DFT results

* Ba₂Eu₂Cu₂Ti₂O₁₁ (P4/mmm): r2SCAN meta-GGA volume 12.5 Å³ per atom [expt.: volume 12.52 Å³/atom (diffraction)]
* Sr10CuRu4O20 (I4/m): r2SCAN+U magnetisation 0.024 T
* Cu₂CdI₂Br₂ (P2): r2SCAN+rVV10 mean Bader basin volume (Cu) 16.2 Å³, mean Bader basin volume (Cd) 21.8 Å³, mean Bader basin volume (I) 41.5 Å³, mean Bader basin volume (Br) 34.3 Å³
* Cs2RbPu3F12 (R-3m): r2SCAN+U quadrupole coupling size (Rb) 16.0 MHz, highest NQR line (Rb) 7.98 MHz
* Sc₂ZrAuN (P4/mmm): r2SCAN meta-GGA reflectance (450 nm) 54 %, reflectance (550 nm) 48 %, reflectance (633 nm) 44 %, reflectance (650 nm) 42 %
* Ba₂SrZn₂P₄ (C2/m): r2SCAN+rVV10 elastic constant (C44) 38.5 GPa, elastic constant (C55) 38.9 GPa, elastic constant (C66) 33.2 GPa, elastic constant (C15) 2.2 GPa, elastic constant (C25) -0.3 GPa, elastic constant (C35) 8.4 GPa
* Ag₂CuPO₄ (P1): r2SCAN meta-GGA electron density of states mass 1.1 m_e, effective density of conduction states at 300 K 3e+19 per cm³, distance to the next conduction band 3.56 eV, hole mass 3.2 m_e, hole density of states mass 5.0 m_e, effective density of valence states at 300 K 2.8e+20 per cm³
* YBi₂O₄F (P4/mmm): r2SCAN shifted to the HSE06 gap refractive index at long wavelengths 2.15, electronic permittivity 4.63, refractive index at 589 nm 2.24, birefringence at long wavelengths 0.015, birefringence at 589 nm 0.068, onset of direct absorption at 1 per μm 2.60 eV
* SrPd₂Al₃ (P6/mmm): r2SCAN meta-GGA states at the Fermi level per eV per atom of its element (Sr 4d) 0.52, states at the Fermi level per eV per atom of its element (Pd 4d) 0.17, states at the Fermi level per eV per atom of its element (Al 3p) 0.42
* Na₂CaRuCl₈ (P2/m): r2SCAN+rVV10 volume 24.8 Å³ per atom
* CdIrF₆ (R3̄): r2SCAN meta-GGA bulk over shear modulus 2.19, longitudinal sound speed 2.75 km/s, transverse sound speed 1.46 km/s, mean sound speed 1.63 km/s, Debye temperature 202 K, minimum lattice thermal conductivity 0.54 W/(m K)
* TlZn₂PuCl₈ (R3̄): r2SCAN+U magnetisation 0.18 T
* CaLaAgIn (F-43m): r2SCAN meta-GGA mean Bader basin volume (Ca) 15.4 Å³, mean Bader basin volume (La) 25.8 Å³, mean Bader basin volume (Ag) 32.8 Å³, mean Bader basin volume (In) 39.1 Å³
* Sr₄Sb₆O₁₉ (I23): r2SCAN meta-GGA elastic constant (C11) 207 GPa, elastic constant (C12) 37.1 GPa, elastic constant (C44) 34.4 GPa
* YZr2Cu6 (P6/mmm): r2SCAN meta-GGA nearest neighbours (Cu–Cu) 2.40 Å, nearest neighbours (Zr–Cu) 2.88 Å, nearest neighbours (Y–Cu) 2.91 Å
* Eu₂MgMoO₆ (C2/m): HSE06 hybrid DFT calculated band gap 0.10 eV
* YZnAsO (P4/nmm): r2SCAN meta-GGA mean electron mass 0.60 electron masses
* Ba₄AlSb₄ (P4₂/nmc): r2SCAN+rVV10 band centre from the Fermi level (filled shells, Sb 5p) -1.08 eV
* MoAlB₄ (Immm): r2SCAN meta-GGA absorption of a small sphere in water (400 to 700 nm) 13 μm²/μm³, absorption of a small sphere in water (700 to 1350 nm) 9.0 μm²/μm³
* Y₂O₂(SO₄) (I4̄2m): r2SCAN meta-GGA nearest neighbours (S–O) 1.47 Å, nearest neighbours (Y–O) 2.26 Å
* HfPd₈Sb₂ (Immm): r2SCAN meta-GGA quadrupole coupling size (Sb) 34.5 MHz, highest NQR line (Sb) 9.45 MHz
* Ba2Pt3RuO12 (R-3m): r2SCAN meta-GGA nearest neighbours (Ru–O) 1.88 Å, nearest neighbours (Pt–O) 1.95 Å, nearest neighbours (Ba–O) 2.82 Å
* Er₆MnBi₂ (P6̄2m): r2SCAN+rVV10 electrons per atom (filled shells, Bi 6p) 3.8, band centre from the Fermi level (filled shells, Bi 6p) -3.29 eV
* La₂Pd₃Ga₄Al (P4̄m2): r2SCAN meta-GGA width of hyperbolic range 0.00 eV, mean interband ε2 from 800 to 2500 nm 38
* Cs₂ReIBr₅ (I4mm): r2SCAN+rVV10 electron mass (in the ab plane) 1.7 m_e
* RuI₂Br (Amm2): r2SCAN+rVV10 electrons per atom (filled shells, Ru 4d) 7.0, band centre from the Fermi level (filled shells, Ru 4d) -2.38 eV, electrons per atom (filled shells, I 5p) 5.0, band centre from the Fermi level (filled shells, I 5p) -2.73 eV, electrons per atom (filled shells, Br 4p) 5.2, band centre from the Fermi level (filled shells, Br 4p) -3.48 eV
* C₁₅H₁₇N₅S₂ (P1̄): r2SCAN+rVV10 shifted to the HSE06 gap onset of direct absorption at 1 per μm 2.98 eV, calculated onset above band gap 0.05 eV, onset of direct absorption at 10 per μm 3.65 eV, direct absorption at 589 nm 0.00 per μm, efficiency of an ideal solar cell 0.5 μm thick by direct absorption 4.0 %
* Ti2MnCoPt2Ga2 (P-4m2): r2SCAN meta-GGA electrons per atom (filled shells, Pt 5d) 8.9, band centre from the Fermi level (filled shells, Pt 5d) -4.69 eV, electrons per atom (filled shells, Ga 4s) 1.2, band centre from the Fermi level (filled shells, Ga 4s) -7.95 eV, electrons per atom (filled shells, Ga 4p) 2.8, band centre from the Fermi level (filled shells, Ga 4p) -4.09 eV
* HfCrCo₄ (F4̄3m): r2SCAN meta-GGA net moment 1.60 μB per atom
* BaPb₂Br₆ (P3̄1m): r2SCAN+rVV10 calculated band gap 3.62 eV
* GeSb₄Te₄ (P3̄m1), Mössbauer hyperfine parameters of 121Sb: r2SCAN+rVV10 mean isomer shift against InSb -4.41 mm/s
* Sc₂OsTl (P4/mmm): r2SCAN meta-GGA mean Bader charge (Sc) 1.52 e, mean Bader charge (Os) -2.05 e, mean Bader charge (Tl) -0.99 e